Calculated properties

Task: estimate the CHGNet 0.3.0 (machine-learned potential) result for In2CuGeO6 (space group No. 187) (+2.4% (0001) biaxial strain).
Answer: strain energy 7.492 meV atom⁻¹ and average in-plane stress (tensile positive) 4.030 GPa

Task: estimate the LDA result for CeCsO2 (space group No. 123) (remark: doubtful).
Answer: D(E) averaged from about 0.2 eV below to about 0.2 eV above E_F 1.173 states/eV per atom and electron spin polarization in an energy window around E_F 56.15 %

Q: What does PBEsol give for InGaNAs (space group P3m1)?
A: The atomic volume is 18.9 Å³/atom.

Q: What does PET-OMat-S (machine-learned potential) give for ThPb2 (space group P4/nmm)?
A: The G_VRH is 17.19 GPa, the Young's modulus (Voigt–Reuss–Hill average) is 46.95 GPa, the second-order elastic constant C11 is 89.03 GPa, the second-order elastic constant C12 is 70.38 GPa, the second-order elastic constant C13 is 22.71 GPa and the second-order elastic constant C33 is 115.7 GPa.

Experimentally, AlCo (Pm-3m) has a Young's modulus of 294 GPa (B2).
Task: estimate the optB88-vdW result for B2 AlCo (space group No. 221).
Answer: D(E) averaged from about 0.2 eV below to about 0.2 eV above E_F 0.466 states/eV per atom, average v_F 3.077 10⁵ m/s, G_VRH 104.2 GPa, Young's modulus (Voigt–Reuss–Hill average) 261.2 GPa, second-order elastic constant C11 268.8 GPa and second-order elastic constant C12 130.2 GPa

Task: estimate the PBEsol result for CaLi2GeO4 (space group No. 121) (-1% (001) biaxial strain) (remark: doubtful).
Answer: hole eff. mass (directional harmonic avg.) 2.774 m_e

Q: What does r2SCAN give for ordered Ba0.5Ca0.5Ti0.5Zr0.5O3 (space group No. 216) (remark: doubtful)?
A: The hole eff. mass (directional harmonic avg.) is 1.245 m_e.

Task: estimate the r2SCAN result for GeSi2O6 (space group No. 21).
Answer: conduction-band effective mass 0.54 m_e

Q: What does PBEsol give for ordered Cd0.125Zn0.875S0.75Te0.25 (space group No. 156) (+1% (11-20) biaxial strain)?
A: The lattice parameter a is 3.975 Å, the cell length c is 26.23 Å, the crystallographic density D_x is 4.750 g/cm³, the nearest-neighbor distance averaged over all atoms is 2.376 Å, the distance from zinc to the closest atom in its first coordination shell is 2.312 Å and the longest Zn bond length in the first coordination shell is 2.637 Å.

Task: estimate the PBE result for RuPbO4 (space group No. 65).
Answer: lattice parameter a 6.873 Å, cell parameter along the b axis 6.926 Å, cell length c 3.276 Å, crystallographic density D_x 7.928 g/cm³, nearest-neighbor distance averaged over all atoms 2.025 Å and distance from lead to the closest atom in its first coordination shell 2.199 Å

Q: What does PET-OMat-S (machine-learned potential) give for FeNi5 (space group P-3m1) (at 4 GPa)?
A: The atomic volume is 10.4 Å³/atom.

When TlBr (Pm-3m) is measured, the volume is 31.52 Å³/atom (diffraction).
Task: estimate the PBEsol result for CsCl-type TlBr (space group Pm-3m).
Answer: atomic volume 29.8 Å³/atom

Q: What does PBEsol give for InGaNSb (space group Pmm2)?
A: The formation energy per atom is 0.06 eV/atom.

Task: estimate the PET-OMat-S+D3(BJ) (machine-learned potential) result for Zr2N2S (space group P-3m1) (-2.4% biaxial strain in the (11-20) plane).
Answer: strain energy 14.29 meV atom⁻¹ and average in-plane stress (tensile positive) -6.757 GPa

Task: estimate the PBE+U result for CoTlCrO4 (space group Imma).
Answer: calculated E_CBM − E_VBM over the mesh k-points only (may exceed the true E_g, taken as 0 if below 0.1 eV) 0.27 eV

Task: estimate the CHGNet 0.3.0 (machine-learned potential) result for L12 Pd3Fe.
Answer: lowest ω_opt(Γ) (< 0 if imaginary) 92.89 cm^-1

Q: What does PBEsol give for Cu2Ir (space group No. 164) (under biaxial strain of -4.5% in the (0001) plane, other dimensions fixed) (remark: doubtful)?
A: The average v_F is 5.547 10⁵ m/s and the average in-plane stress (tensile positive) is -37.15 GPa.

Q: What does PBEsol give for MgCdZnTe3 (space group P3m1)?
A: The atomic volume is 31.8 Å³/atom.

Task: estimate the PBEsol result for ZrAl2BaO6 (space group No. 155) (external pressure of 1.5 GPa).
Answer: calculated min. direct gap 3.124 eV

Q: What does PBE give for Ni3RuLa2Si4 (space group No. 99)?
A: The atomic volume is 16.6 Å³/atom.

Task: estimate the PBE result for Ni2MnCr3B4 (space group No. 63).
Answer: formation energy per atom -0.37 eV/atom

Q: What does PBEsol give for a sheet of HfSnSe2Te2?
A: The D(E) averaged from about 0.2 eV below to about 0.2 eV above E_F is 0.251 states/eV per atom.

Experiment gives NaF (Fm-3m) a volume of 12.44 Å³/atom (303 K, diffraction).
Q: What does PBE+D3(BJ) give for rock-salt NaF?
A: The atomic volume is 12.5 Å³/atom.

Task: estimate the PBEsol result for AlBi2FeO6 (space group R3) (remark: doubtful).
Answer: conduction-band effective mass 5.44 m_e